DFT results

Experimentally, Ga2Se3 (Cc) has a volume of 24.56 Å³/atom (diffraction). β-gallium(III) selenide (Cc) was studied in DFT (r2SCAN), where its mean atomic volume equals 25 Å³ per atom.

Ac2Au2Pb (P4/mbm) was studied in DFT (r2SCAN), where its magnetic moment equals 0.0 μB per atom.

Within DFT (r2SCAN), Na2SnSe3 (P21/c) is found to have a STH level depth of 0.73 eV and an EST (hole) of 0.14 eV.

Within r2SCAN+rVV10, MgZn2S3 (Cmc21) is found to have a mean atomic volume of 20 Å³ per atom.

L12 Mn3Sb (Pm-3m) was studied in DFT (r2SCAN), where its magnetic moment equals 0.8 μB per atom.

Within DFT (r2SCAN), a neutral Sn vacancy in Ca3RhSn3 (C2/m) (Sn-rich) is found to have an energy of formation of 1.7 eV.

Within r2SCAN+rVV10, the (20-21) facet of LiAl5 (P6/mmm) is found to have a WF of 4.1 eV.

The (110) facet of KNaGeO3 (Pna21) was studied in DFT (r2SCAN), where its specific surface energy equals 0.6 J/m^2.

Fe3Co3Ga2 (Pmmm) was studied in DFT (r2SCAN), where its shear modulus equals 84 GPa and its Young's modulus equals 218 GPa.

vanadium tetraphosphide (VP4) (C2/c) was studied in DFT (r2SCAN), where its enthalpy of formation equals -0.4 eV per atom.

Ba2TiSi2O8 (P4bm) was studied in G0W0 from r2SCAN, where its calculated Eg^G₀W₀ equals 7.07 eV.

ScZr4N5 (I4/m) was studied in RPBE, where its RPBE-calculated hydrogen adsorption energy ΔE_H* equals -0.01 eV, its adsorption energy of OH calculated with the RPBE functional equals -1.299 eV and its RPBE adsorption energy difference ΔE_H − ΔE_OH equals 1.29 eV.

VCl3·6H2O (R-3c) was studied in r2SCAN+rVV10, where its theoretical density equals 1.84 g/cm³, its formation energy ΔEcp relative to the most competing phases equals 6 meV atom⁻¹ and its E_coh per atom equals 3.68 eV per atom.

Ca3BN3 (P4/mmm) was studied in the study of doping limits (r2SCAN, against HSE06's band edges), where its n-type doping limit below the conduction band minimum equals -0.75 eV and its p-type doping limit relative to the valence band maximum equals -0.01 eV.

The (100) surface of NiSbSe (P213) (no spin) was studied in r2SCAN+rVV10, where its WF equals 4.8 eV.

Within DFT (r2SCAN), Gd7YGa8O24 (Cm) is found to have a shear modulus of 91 GPa and a Young's modulus of 236 GPa.

Within DFT (r2SCAN), the (041) facet of SrPdGa2 (Cmcm) is found to have a WF of 3.4 eV.

Measurements on PbS (Fm-3m) find a volume of 25.91 Å³/atom (150 K, diffraction). Within HSE06+D3, PbS (Cmcm) is found to have a mean atomic volume of 25 Å³ per atom.

Within QSGW, Sr3Ga4O9 (P-1) is found to have a calculated bandgap energy of 7.1 eV.

Within r2SCAN+rVV10, Hg2SnSe4 (I-4) is found to have a calculated bandgap energy of 0.5 eV.

The (110) facet of L21 Ru2VGe was studied in DFT (r2SCAN) (remark: on (110), O next to V, H to Ru and V), where its dissociation barrier of adsorbed H2O (r2SCAN) equals 0.52 eV and its transition-state energy ETS for dissociative adsorption of H2O (r²SCAN) equals -0.294 eV.

Within DFT (r2SCAN), ordered Mg0.75Cd0.25S (P-43m) is found to have a theoretical density of 2.80 g/cm³, a formation energy ΔEcp relative to the most competing phases of 22 meV atom⁻¹ and an E_coh per atom of 3.68 eV per atom.

Within r2SCAN+rVV10, the (110) facet of stannite CuZn2InS4 is found to have a semilocal IP of 5.51 eV and an electron affinity (semilocal DFT) of 4.30 eV.

Within DFT (PBEsol), the (112) facet of orthorhombic molybdenum nickel boride (without spin polarization) is found to have a specific surface energy of 3.3 J/m^2.